DFT results

Q: What does AM05 give for hexagonal NbTa₂CN₂ in P6̄m2, no. 187?
A: The calculated energy band gap is 0.00 eV.

Task: estimate the DFT (PBE) result for monoclinic Ga₂AlSbAs₂ in Pm, no. 6.
Answer: lowest zone-centre optic mode frequency (negative when imaginary) 44.96 1/cm

Q: What does DFT (PBEsol) give for MgPbSe2 in R-3m?
A: The calculated energy band gap is 0.64 eV.

Task: estimate the PET-MAD-S 1.6 (machine-learned potential) result for monoclinic GaAlAs₂ in Cm, no. 8 (-1.6% biaxial strain in the (100) plane).
Answer: elastic strain energy 5.938 meV per atom and average in-plane normal stress (+ tensile, − compressive) -2.682 GPa

Task: estimate the vdW-DF2 result for monoclinic Ir₄InAlB₄ in C2/m, no. 12.
Answer: near-Fermi-level density of states (DOS, window half-width ≈ 0.2 eV) 0.164 states/eV per atom

Task: estimate the PBE+U result for orthorhombic Li₂FeGe₂O₆ in Fdd2, no. 43.
Answer: V/N 12.9 Å^3/atom

Q: What does MACE-MPA-0 (machine-learned potential) give for InScN2 in P3m1?
A: The bulk elastic modulus is 118 GPa.

Task: estimate the DFT (PBE) result for rhombohedral LuAl₃O₆ in R3, no. 146 (+0.8% uniaxial strain along [1-100]).
Answer: V/N 9.9 Å^3/atom

Q: What does r²SCAN+rVV10 give for MnO in I-4m2?
A: The calculated energy band gap is 0.27 eV.
Experimentally, MnO (Fm-3m) has a band gap of 3.7 eV.

Task: estimate the WC result for hcp ruthenium in P6₃/mmc, no. 194.
Answer: near-Fermi-level density of states (DOS, window half-width ≈ 0.2 eV) 0.806 states/eV per atom and average Fermi velocity 6.715 10⁵ m/s

Task: estimate the r2SCAN meta-GGA result for orthorhombic silicon disulfide (at 8 GPa).
Answer: calculated minimum direct band gap 2.757 eV

Task: estimate the PET-OMAD-S (machine-learned potential) result for hexagonal Rb₂CdHfSe₄ in P6̄m2, no. 187.
Answer: elastic modulus C11 40.91 GPa, elastic modulus C12 41.34 GPa, elastic modulus C13 11.99 GPa, elastic modulus C33 14.30 GPa and elastic modulus C44 8.60 GPa

Q: What does MACE-MPA-0 (machine-learned potential) give for hexagonal hafnium nitride (HfN) in P6₃/mmc, no. 194 (remark: without LO-TO splitting)?
A: The top zone-centre optical mode is 578 1/cm.

Q: What does GFN1-xTB (tight binding) give for orthorhombic Al₄Ga₂PNAs₄ in C222, no. 21?
A: The lowest zone-centre optic mode frequency (negative when imaginary) is 58.72 1/cm.

Q: What does rev-vdW-DF2 give for trigonal Pb₂Si₃C₄Ge in P3m1, no. 156?
A: The ΔHf is 0.33 eV/atom.

Task: estimate the DFT (PBEsol) result for L12 Ni3Fe in Pm-3m.
Answer: net magnetic moment μ 1.18 Bohr magnetons per atom
Experimentally, Ni3Fe (Pm-3m) has a saturation moment per atom of 1.2 μB (Cu3Au type, ordered, approximate).

Task: estimate the DFT (PBEsol) result for orthorhombic LaHfNO₂ in Pmma, no. 51 (at 9 GPa).
Answer: calculated minimum direct band gap 1.264 eV
Measurements on LaHfNO2 (Pnma) at ambient pressure find a band gap of 3.35 eV.

Q: What does DFT (PBE) give for WN in P-6m2 (on the lattice of TaN)?
A: The average nearest-neighbor distance is 2.238 Å and the average nearest-neighbor distance at the 6-coordinate W site is 2.238 Å.

Task: estimate the HSE06@PBE result for hexagonal Na₂SeO in P6̄m2, no. 187 (at 5 GPa).
Answer: calculated energy band gap 1.23 eV

Q: What does DFT (PBEsol) give for orthorhombic LAO (LaAlO₃) in Imma, no. 74 (+2.4% biaxial strain in the (001) plane)?
A: The conduction-band effective mass is 0.65 m_e.

Q: What does HSE06@PBE give for Zn2SSe in Cm?
A: The calculated energy band gap is 2.79 eV.

Q: What does DFT (PBEsol) give for orthorhombic scandium monogermanide (ScGe) in Cmcm, no. 63?
A: The V/N is 18.6 Å^3/atom.

Task: estimate the PET-OMAD-S (machine-learned potential) result for monoclinic HfTi₃Si₄ in Pm, no. 6.
Answer: ΔHf -0.85 eV/atom

Q: What does DFT (PBEsol) give for tetragonal PbSnCdS₃ in I4mm, no. 107?
A: The ΔHf is -0.49 eV/atom.

Q: What does DFT-LDA give for α-germanium?
A: The calculated minimum direct band gap is 0.305 eV.

Task: estimate the SevenNet-l3i5 (machine-learned potential) result for NaCuO in I4/mmm (-4.5% biaxial strain in the (100) plane).
Answer: V/N 14.7 Å^3/atom
As measured, unstrained NaCuO (I4/mmm) has a volume of 15.27 Å³/atom (diffraction).

Task: estimate the DFT (PBEsol) result for orthorhombic ZrSi₂O₆ in C222, no. 21.
Answer: V/N 17.2 Å^3/atom

Q: What does DFT (PBE) give for monoclinic ZrWSi₄ in C2/m, no. 12?
A: The average nearest-neighbor distance at the 10-coordinate Zr site is 2.795 Å.

Q: What does LDA (VWN) give for orthorhombic nickel germanide?
A: The near-Fermi-level density of states (DOS, window half-width ≈ 0.2 eV) is 0.300 states/eV per atom.

Task: estimate the PET-OMAD-S (machine-learned potential) result for orthorhombic rubidium graphite (RbC₈) in Fddd, no. 70 (-1.5% uniaxial strain along [010]).
Answer: elastic strain energy 5.569 meV per atom and uniaxial stress (tension positive) -8.883 GPa

Task: estimate the DFT-LDA result for rhombohedral CdSiN₂ in R3m, no. 160.
Answer: V/N 11.9 Å^3/atom

Q: What does DFT (PBE) give for rhombohedral CaRu₂HfO₆ in R32, no. 155?
A: The ΔHf is -1.87 eV/atom.